Compound	Symmetry	System	Method	Result	expt.
Li3Zn2B2O5(BO3)	Amm2	-	HSE06	calculated band gap 5.5 eV	-
Co9NiH2	P4/m	-	r2SCAN	density 8.76 g/cm³; energy above competing phases 70 meV/atom; cohesive energy 4.26 eV/atom; states at Fermi level 0.72 per eV per atom	-
Mn2O3	P21/c	-	r2SCAN+U+rVV10	largest atomic moment 3.18 μB; magnetisation 0.00 T; lead of parallel spins over the best other order -59 meV per magnetic atom	Mn2O3 (Pbca): ordered moment 3.1 μB (for Mn, 2 K, neutron powder diffraction)
Cs3Lu7Se12	Pnnm	-	r2SCAN+rVV10	magnetic moment 0.0 μB per atom	-
CeZrF7	P21	-	r2SCAN+U	calculated band gap 2.0 eV	-
MnTiI2Cl2	C2/c	-	r2SCAN+U+rVV10	density 4.05 g/cm³; energy above competing phases 31 meV/atom	-
KSrPdSb	Ama2	-	r2SCAN	magnetic moment 0.0 μB per atom	-
MnFe2O4	Cmcm	-	r2SCAN+U	largest atomic moment 4.13 μB; magnetisation 0.00 T; lead of parallel spins over the best other order -140 meV per magnetic atom	MnFe2O4 (Fd-3m): saturation magnetisation 0.52 T (298 K); MnFe2O4 (spinel, Fd-3m): ordered moment 4.6 μB (for Mn, 4.2 K, tetrahedral A-site average, about 81% Mn, rest Fe, neutron diffraction)
Al2(BO3)F3	P321	-	r2SCAN	density 3.61 g/cm³; energy above competing phases 18 meV/atom; cohesive energy 6.10 eV/atom	-
K3NbO4	I-42m	-	r2SCAN	volume 20 Å³ per atom	-
CsTa(PO4)2	C2/m	-	r2SCAN	volume 17 Å³ per atom	-
Cu3Co4O12	Im-3	no spin	PBE	bulk modulus 207 GPa	-
Os4GeSi3	R3	-	r2SCAN+rVV10	bulk modulus 223 GPa	-
Ta4SbAs3	C2	spin-paired calculation	r2SCAN	calculated band gap 0.0 eV	-
zinc-blende manganese telluride	-	-	r2SCAN+rVV10	density 4.91 g/cm³; energy above competing phases 17 meV/atom; cohesive energy 3.52 eV/atom	MnTe (P63/mmc): cohesive energy 585 kJ/mol (heats of formation); MnTe (hexagonal, P63/mmc): density 6 g/cm³ (298 K)
Gd7Tl3C2	Cmmm	-	r2SCAN	density 9.65 g/cm³; energy above competing phases 17 meV/atom; cohesive energy 4.61 eV/atom; states at Fermi level 0.32 per eV per atom	-
pyrite-type cobalt phosphosulfide	-	-	r2SCAN	density 5.13 g/cm³; energy above competing phases 16 meV/atom; cohesive energy 4.28 eV/atom	CoPS (pyrite-type derivative): density 5.08 g/cm³ (298 K, tetragonal, X-ray density)
LiRuF6	R-3	-	r2SCAN+rVV10	largest atomic moment 1.62 μB; magnetisation 0.00 T; lead of parallel spins over the best other order -3 meV per magnetic atom	-
WSe3Br6	P-3	-	r2SCAN+rVV10	density 4.68 g/cm³; energy above competing phases 46 meV/atom; cohesive energy 2.87 eV/atom	-
NiPO4	Cmcm	-	r2SCAN+U	volume 11 Å³ per atom	-
CaLa3Co3C3	Amm2	-	r2SCAN	largest atomic moment 1.21 μB; magnetisation 0.00 T; size of the spin polarisation at Fermi level 0.0 %; lead of parallel spins over the best other order -112 meV per magnetic atom	-
Sc2Ti5B8O2	Immm	-	r2SCAN	magnetic moment 0.0 μB per atom	-
HfOs2IrB	P4/mmm	-	r2SCAN	magnetic moment 0.0 μB per atom	-
VWN2	P63/mmc	-	r2SCAN	density 11.25 g/cm³; energy above competing phases 26 meV/atom; cohesive energy 6.44 eV/atom; states at Fermi level 0.13 per eV per atom	-
BaCoSi2O6	C2/c	-	r2SCAN+U	largest atomic moment 2.64 μB; magnetisation 0.00 T; lead of parallel spins over the best other order -1 meV per magnetic atom	-
Tl6HgO4	P-3m1	-	HSE06	calculated least direct gap 1.37 eV	-
thulium disulfide (TmS2)	P21/c	-	r2SCAN	volume 19 Å³ per atom	-
AgIn2S3Cl	R-3m	-	DD-r2SCANH with spin-orbit coupling	excess of the least direct gap over the band gap by DD-r2SCANH 0.00 eV	-
S2O3Cl4	P-1	-	r2SCAN+D4	density 2.09 g/cm³; energy above competing phases 106 meV/atom	-
YMgAu2	Fm-3m	-	PBE	magnetic moment 0.0 μB per atom	-
high-pressure clinoenstatite (MgSiO3)	C2/c	-	r2SCAN	shear modulus 84.1 GPa; Young's modulus 205 GPa	MgSiO3 (Ca-poor pyroxene): shear modulus 76 GPa; MgSiO3 (phase not stated): Young's modulus 90 GPa (ceramic)
VMo2Re	Immm	-	r2SCAN	formation energy -0.2 eV per atom	-